DFT results

r²SCAN+rVV10 predicts that M'-type O$_{4}$TaTb (no spin) has a V/N of 12.2 Å³ per atom. r²SCAN+rVV10 predicts that IrO$_{5}$Ra$_{2}$ in Pnma, orthorhombic has a V/N of 15.7 Å³ per atom. r2SCAN predicts that GeMg$_{2}$N$_{4}$Sn in Pmn2$_{1}$, orthorhombic has a V/N of 12.8 Å³ per atom. PBEsol predicts that NaRh4As12 in Im-3 has a V/N of 18.1 Å³ per atom. r2SCAN predicts that OTi in P-62m, hexagonal has a V/N of 10.3 Å³ per atom. As measured, OTi (Fm-3m) has a volume of 9.11 Å³/atom (diffraction). r2SCAN predicts that ε-H$_{2}$Hf has a V/N of 8.6 Å³ per atom. Experiment gives it a volume of 8.79 Å³/atom (diffraction). r2SCAN gives Au$_{2}$Mn in I4/mmm, tetragonal a V/N of 16.8 Å³ per atom. r2SCAN predicts that CoGeV in Pnma, orthorhombic has a V/N of 13.0 Å³ per atom. r2SCAN predicts that Ag$_{6}$BaGa$_{2}$ in P4/mmm, tetragonal has a V/N of 20.8 Å³ per atom. HSE06 predicts that CuGaTe$_{4}$Zn$_{2}$ in I-42m, tetragonal has a V/N of 28.3 Å³ per atom. r2SCAN predicts that Bi$_{2}$CoY$_{6}$ in P-62m, hexagonal has a V/N of 28.1 Å³ per atom. optB86b-vdW predicts that O$_{3}$Sn$_{2}$ in P2$_{1}$/c, monoclinic has a V/N of 15.3 Å³ per atom. r2SCAN predicts that BaSi2O5 in Cmce has a V/N of 11.2 Å³ per atom. Experimentally, BaSi2O5 (Pnma) has a volume of 15.05 Å³/atom (diffraction). r²SCAN+rVV10 predicts that AgCaFSe in P4/nmm, tetragonal has a V/N of 18.1 Å³ per atom. r2SCAN gives Sr4(CN2)N2 in Pnma a V/N of 18.8 Å³ per atom. Experimentally, it has a volume of 18.72 Å³/atom (150 K, diffraction). r2SCAN gives CaMg4Pd2 in P42/mnm a V/N of 21.0 Å³ per atom. r2SCAN gives K$_{2}$Se$_{5}$Sn$_{2}$ in C2/c, monoclinic a V/N of 30.6 Å³ per atom. r2SCAN predicts that BaMg$_{3}$O$_{4}$ in Pm-3m, cubic has a V/N of 13.6 Å³ per atom. HSE06 gives LaP$_{7}$ in P2$_{1}$/c, monoclinic a V/N of 20.3 Å³ per atom. r²SCAN+rVV10 predicts that CuF$_{6}$Sr$_{2}$ in Cmce, orthorhombic has a V/N of 14.7 Å³ per atom. In experiments on it, the volume is 14.88 Å³/atom (diffraction). r²SCANh predicts that As$_{8}$Ba$_{8}$F$_{8}$MgZn$_{7}$ in I-4m2, tetragonal has a V/N of 21.6 Å³ per atom. r²SCANh predicts that Cu$_{15}$Mo$_{8}$O$_{32}$Tl in C2, monoclinic has a V/N of 14.1 Å³ per atom. r2SCAN predicts that ordered Ga$_{0.25}$Al$_{0.75}$As in I-43m, cubic has a V/N of 22.9 Å³ per atom. PBEsol gives B$_{3}$HfNb in Cmcm, orthorhombic a V/N of 10.3 Å³ per atom. r2SCAN predicts that AlGaN$_{2}$V$_{4}$ in P-6m2, hexagonal (no spin) has a V/N of 11.5 Å³ per atom. r2SCAN gives Al$_{6}$NbZr in P4/mmm, tetragonal a V/N of 16.6 Å³ per atom. r2SCAN predicts that HK$_{2}$S$_{4}$SbZn in P-1, triclinic has a V/N of 24.8 Å³ per atom. r2SCAN gives La8Ir24AuAl15 in Cmm2 a V/N of 17.6 Å³ per atom. r2SCAN predicts that Ir$_{2}$NiTi in P4/mmm, tetragonal has a V/N of 13.4 Å³ per atom. r2SCAN predicts that MoN$_{2}$Ta$_{2}$ in P4/nmm, tetragonal has a V/N of 11.7 Å³ per atom. r²SCAN+rVV10 gives CClF3 in Cmc21 a V/N of 15.2 Å³ per atom. r2SCAN gives S$_{2}$Se$_{2}$TaTl$_{3}$ in Fmm2, orthorhombic a V/N of 30.4 Å³ per atom.